1. Li3RhO4 [Cmmm, #65]: GGA-PBEsol (remark: not the ground state; without LO-TO splitting) top zone-centre optical mode 646 cm⁻¹
2. ordered As2Se1.5Te1.5 [Cm, #8], biaxial ε∥ = -3%, (100) plane: PET-OMAD-S+D3(BJ) (machine-learned potential) (remark: without LO-TO splitting) top zone-centre optical mode 234 cm⁻¹
3. Ge [P43212]: PET-OMAD-S (machine-learned potential) (remark: without LO-TO splitting) top zone-centre optical mode 274 cm⁻¹ [observed: Ge (Fd-3m): highest zone-centre phonon = 300 cm⁻¹ (at room temperature, by Raman spectroscopy, on intrinsic Ge)]
4. BaAuPb3 [I4mm, #107], in the unit cell of BaAuIn3: HSE (remark: without LO-TO splitting) top zone-centre optical mode 150 cm⁻¹
5. VIr3 [Pm-3m, #221]: MACE-MPA-0 (machine-learned potential) (remark: without LO-TO splitting) top zone-centre optical mode 184 cm⁻¹
6. Hf4GaPC2 [P-6m2, #187]: PET-MAD-S 1.6 (machine-learned potential) (remark: without LO-TO splitting) top zone-centre optical mode 552 cm⁻¹
7. Sn2P2Te5 [P-3m1]: DFT-LDA (remark: without LO-TO splitting) top zone-centre optical mode 250 cm⁻¹
8. CdIn2SnAs4 [I-42m, #121]: GGA-PBEsol (remark: without LO-TO splitting) top zone-centre optical mode 221 cm⁻¹